Simulation summary

- NaFeO2 (space group C2/m), -2% biaxial strain in the (001) plane: PBEsol V/N 10.1 Å³/atom [observed: unstrained NaFeO2 (Pna21): volume 13.60 Å³/atom (diffraction)]
- rocksalt hafnium carbide (space group Fm-3m, #225): PBE+SOC bulk modulus K 235 GPa [observed: bulk modulus 241 GPa (298 K)]
- BiAlO3 (space group R-3): PBE theoretical band gap E_g 2.99 eV
- purple gold (AuAl2), uniaxially strained by -1.6% along [001]: EAM (force field) lowest ω_opt(Γ) (< 0 if imaginary) 161.5 1/cm
- chalcopyrite CdSiAs2 (space group I-42d): PBEsol theoretical minimum direct band gap 0.581 eV [observed: band gap 1.55 eV]
- monoclinic GaInTe4Zn (space group C2, #5), -3% isotropic strain within the (001) plane: PET-OMat-S (machine-learned potential) V/N 31.8 Å³/atom
- trigonal CdGe2O5Sn (space group P3m1, #156), fixed ZnGe2SnO5 cell: r2SCAN+rVV10 theoretical band gap E_g 0.00 eV
- hexagonal SiSn (space group P63mc, #186): r2SCAN lowest ω_opt(Γ) (< 0 if imaginary) 52.71 1/cm
- hexagonal NbS8W3 (space group P-6m2, #187), -3% biaxial strain parallel to (0001), zero out-of-plane strain: LDA average DOS within approximately ±0.4 eV of the Fermi level 0.191 states/eV per atom, strain energy E_s 32.22 meV per atom, average in-plane stress (tensile positive) -10.65 GPa
- tetragonal HfO4V (space group P-4m2, #115): vdW-DF-cx largest local magnetic moment (spin contribution) 1.018 Bohr magnetons
- orthorhombic Au4GeP4Pb (space group Amm2, #38): PET-OMat-S (machine-learned potential) lowest ω_opt(Γ) (< 0 if imaginary) -26.54 1/cm
- corundum-type Mg4O9Ta2, +1.2% isotropic strain within the (11-20) plane: r2SCAN conduction-band effective mass 1.38 m_e